PbFe2SnO6 in Pmn21 | PBEsol (remark: not the ground state) | E_form: -1.2 eV atom⁻¹
TaMoNiAl in F-43m | HSE06 (remark: doubtful: it includes the strain energy of another functional's geometry) | E_form: -0.2 eV atom⁻¹
HfZrW4 in F-43m | HSE06 | calculated band gap: 0.0 eV
Sr2FeO3(010) surface in Immm, 7.6 Å film | r2SCAN+rVV10 | conduction band minimum below the vacuum level: 1.7 eV
Ca2Ir4ZnGe3 in C222, Sb substituting for Ge (5-fold site), 1 in 9 | PBEsol | DOS within ~0.4 eV of EF: 0.395 states/eV per atom
PtNi2(010) surface in Cmcm, 11.0 Å film | r2SCAN | electron work function: 5.3 eV
Co2HfSi2 in I4/mmm, Co-site Ir, 1 in 10 | r2SCAN | DOS within ~0.4 eV of EF: 0.459 states/eV per atom
Hf7ZrSi8 in Cm | PET-MAD-S 1.6 (machine-learned potential) | atomic volume: 17 A^3/atom
beta-NaFeO2-type MgSnN2(100) surface, 14.8 Å film | PBEsol | surface energy σ: 1.7 J/m^2
VPd14Al in P4/mmm, neutral V-on-Pd antisite (site 4 of 5), 32-atom cell, from the pure elements | LDA (remark: doubtful: it includes the strain energy of another functional's geometry) | defect formation energy: -0.5 eV
Ni2GaO4 in I4_1/amd, Ni-site Cu, 1 in 8 | PBEsol (remark: doubtful) | DOS within ~0.4 eV of EF: 0.484 states/eV per atom | spin polarization near EF: 84.23 % | net μ_spin per cell: 9 μB | maximum local spin moment: 1.205 μB
La2YPt4Ga3 in C222 | rev-vdW-DF2 | DOS within ~0.4 eV of EF: 0.620 states/eV per atom
Ba3Zn2Ge4 in C2/m | r2SCAN | E_form: -0.6 eV atom⁻¹
La4YGa5 in P4/mmm | SOGGA (remark: doubtful: it includes the strain energy of another functional's geometry) | E_form: -0.6 eV atom⁻¹
SrNi2Ge in P63/mmc, neutral Ni-on-Ge antisite, 32-atom cell | r2SCAN+rVV10 | DOS within ~0.4 eV of EF: 0.604 states/eV per atom
monoclinic Cu2SiS3(010) surface in Cc, 11.0 Å film | HSEsol | ionization potential: 6.1 eV
BeCdSe2 in Pmn21 | WC | CBM effective mass: 0.14 m₀
CrTi2ZrN4(11-20) surface in R3m, 6.1 Å film | r2SCAN | magnetization M: 0.4 μ_B/atom
BaGa2Al4, (110) film, about 9 Å thick (on the ordered crystal's own axes), with In for the outermost Ga | PBEsol | ⟨dNN⟩: 2.739 Å | thickness excluding van der Waals radii: 8.243 Å | nearest-neighbor distance between a substituted site and the rest of the film: 2.829 Å
V2MoMn in P4/mmm, Mn-site Re, 1 in 8 | PBEsol | DOS within ~0.4 eV of EF: 0.616 states/eV per atom
Pt5B2 in P-1 | HISS | DOS within ~0.4 eV of EF: 0.279 states/eV per atom
Ba2GeO2S2(010) surface in P2_1/m, 12.2 Å film | PBEsol | surface energy σ: 0.5 J/m^2
GaAl2As3 in P6_3mc, As-site Si (next to 4 Al), 1 in 24 | PBEsol (remark: doubtful: the moment doesn't fit the electron count, so bands are partly filled on this k-mesh) | net μ_spin per cell: 0.556 μB | maximum local spin moment: 0.096 μB
GeO2 in I-4 | RS-DDH | calculated widest DOS gap near the Fermi level EF: 7.870 eV | calculated HOMO-LUMO energy gap ΔEHL: 7.870 eV; vs expt.: GeO2 (rutile, P42/mnm): band gap = 4.68 eV (10 K, optical absorption)